Crystal & Space group & Functional & Remark & Result & observed \\
\hline
RaSi$_7$P$_{10}$ & P1 & r2SCAN & - & mass density 3.23 g/cm3; formation energy ΔE$_{cp}$ relative to the most competing phases -46 meV atom⁻¹; cohesive energy 4.14 eV per atom & - \\
palmierite-type barium orthovanadate & - & r2SCAN & - & G 35.1 GPa; Young's modulus E 91.7 GPa & - \\
benitoite-type BaSi$_4$O$_9$ & - & diffusion Monte Carlo on cohesion (with LDA's fixed nodes) & - & cohesive energy E$_{coh}$ from diffusion quantum Monte Carlo 6.43 eV per atom & - \\
CaIrO3 & Cmcm & HSE06 & the magnetic order is undecided & magnetic moment 0.00 μB/atom & saturation moment per atom 0.008 μB (polycrystal, 5 K, SQUID magnetometry) \\